tetragonal ordered Ta0.375Nb0.625 (No. 123) by PET-MAD-S 1.6 (machine-learned potential) => G_Hill 21.35 GPa, Young's modulus (Voigt–Reuss–Hill average) 60.35 GPa, C11 144.6 GPa, C12 101.1 GPa, C13 101.8 GPa, C33 141.4 GPa
AgCuIn2Se4 (I-4), +4.5% shear strain between [001] and [100] by r²SCAN => ⟨dNN⟩ 2.499 angstrom, minimum first-shell distance around Ag 2.633 angstrom, longest Ag–X distance (X = first-shell neighbor) 2.656 angstrom
Ba4Ag (Pm-3m) by r²SCAN => cell volume per atom 59.2 Å³/atom
orthorhombic Mo4WNb (No. 35) by GGA-PBEsol => computed electronic band gap 0.00 eV
rhombohedral LaCaNO (No. 160) by SCAN+rVV10 => cell volume per atom 16.4 Å³/atom
trigonal AlAgS2 (No. 156), -2.4% biaxial strain in (11-20), no Poisson relaxation by r²SCAN => computed minimum direct band gap 2.671 eV; vs experiment: unstrained AlAgS2 (chalcopyrite, I-42d): band gap 3.13 eV
SnSiO4 (I41/a) by AM05 => cell volume per atom 9.9 Å³/atom
D022 VNi3 (I4/mmm), -0.8% uniaxial strain along [001] by r²SCAN-L => cell volume per atom 11.0 Å³/atom; vs experiment: unstrained VNi3 (I4/mmm): volume 11.14 Å³/atom (diffraction)
cubic SnRu (No. 221) by PET-OMAD-S (machine-learned potential) (remark: without LO-TO splitting) => highest-frequency Γ mode without LO–TO splitting 166 1/cm
trigonal PbCsO6I (No. 149) by r²SCAN (remark: without LO-TO splitting) => highest-frequency Γ mode without LO–TO splitting 670 1/cm
tetragonal Ga6ZnSiN8 (No. 111) by GFN1-xTB (tight binding) => lowest q = 0 optical phonon frequency ν_opt (minus sign if imaginary) 70.96 1/cm
hexagonal AlAuTa (No. 194) by r²SCAN => ρ 13.55 g/cm3, ⟨dNN⟩ 2.678 angstrom, lattice parameter a 4.437 angstrom, length of lattice vector c 5.818 angstrom, average distance from the Ta site to its 14 nearest neighbors 2.941 angstrom
w-AlN by PET-OMat-S (machine-learned potential) => lowest q = 0 optical phonon frequency ν_opt (minus sign if imaginary) 232.4 1/cm, average lattice thermal conductivity at 300 K 275.3 W/m·K, κ_lat ⊥ c at 300 K 283.0 W/m·K, lattice thermal conductivity parallel to c (300 K) 259.9 W/m·K, mean phonon thermal conductivity κph at 300 K, excluding phonon-isotope scattering 275.6 W/m·K; vs experiment: thermal conductivity 260 W/(m K) (wurtzite), thermal conductivity 2.5 W/(cm K) (single crystal, 300 K, grown by sublimation), thermal conductivity 250 W/(m K) (wurtzite, single crystal, 300 K)
Mg4Ag3In (P4/mmm) by PET-OMAD-S (machine-learned potential) (remark: without LO-TO splitting) => highest-frequency Γ mode without LO–TO splitting 255 1/cm
Sn3Ge5 (P-4m2), +0.75% biaxial strain in the (110) plane by r²SCAN => cell volume per atom 27.5 Å³/atom
orthorhombic Sc2Se3 (No. 71), uniaxial strain ∥ [010]: -0.5% by LAK => computed minimum direct band gap 1.802 eV; vs experiment: unstrained Sc2Se3 (Fddd): band gap 2.13 eV